Sr2Ag2PAs (P-6m2), at 4 GPa by r2SCAN0 -> volume per atom 22.5 Å³ per atom
antiperovskite Co3PdN by HSE06 -> volume per atom 11.2 Å³ per atom
NbNiPt (C2/c) by HSEsol -> volume per atom 13.9 Å³ per atom
AgTaS3 (Cmcm) by PBEsol -> volume per atom 17.9 Å³ per atom [observed: volume = 18.39 Å³/atom (diffraction)]
In4P3As (P3m1), ε_[0001] = +1.6%, uniaxial by HSE06 -> volume per atom 26.6 Å³ per atom
TaMoS3Te (P3m1) by LDA -> volume per atom 19.0 Å³ per atom
Cu2Al3 (P-3m1), ε_[11-20] = +2%, uniaxial by HSE06 -> volume per atom 14.9 Å³ per atom
BeZnSe2 (Pna21) by PBEsol -> volume per atom 19.4 Å³ per atom
MgYAu4 (F-43m) by rVV10 -> volume per atom 21.0 Å³ per atom
PbB2HfO6 (R-3) by MS-B86bl -> volume per atom 12.6 Å³ per atom
SrAg3Al2 (P6/mmm) by SCAN+rVV10 -> volume per atom 20.1 Å³ per atom
InGa3PSb2As (Pmm2) by r2SCAN -> volume per atom 26.5 Å³ per atom
MoAu2 (C2/c) by SOGGA -> volume per atom 16.0 Å³ per atom
HgZn3S4 (Cm), at 0.5 GPa by PBEsol -> volume per atom 20.5 Å³ per atom
Sc4SnN2S (P-6m2) by vdW-DF2 -> volume per atom 16.7 Å³ per atom
Ba2ZnCd3Al2Si2 (C2) by PET-OMAD-S (machine-learned potential) -> volume per atom 23.0 Å³ per atom
Co4Ga3Ge (P4/mmm), ε_[110] = -0.5%, uniaxial by PET-OMat-S (machine-learned potential) -> volume per atom 12.1 Å³ per atom
CuAlCl4 (I-4) by PET-MAD-S 1.6 (machine-learned potential) -> volume per atom 24.7 Å³ per atom [observed: CuAlCl4 (Pna21): volume = 25.06 Å³/atom (293 K, diffraction)]
Y6LuScO2 (Fm-3m) by HSEsol -> volume per atom 22.8 Å³ per atom
Mn2FeZn (P4/mmm) by HSE06 (remark: doubtful: it relaxed to a cell whose proportions differ from the given one's by over 8%) -> volume per atom 14.9 Å³ per atom
TaNb3Se2 (P4mm) by LDA -> volume per atom 18.3 Å³ per atom
Sc2NiPd (P4/mmm) by optB88-vdW -> volume per atom 16.8 Å³ per atom
In2Al5As6Bi (R3m) by PBEsol -> volume per atom 25.3 Å³ per atom
Cs2ZrBr5I (I4mm), (100)-plane biaxial strain: +0.8% by r2SCAN -> volume per atom 39.1 Å³ per atom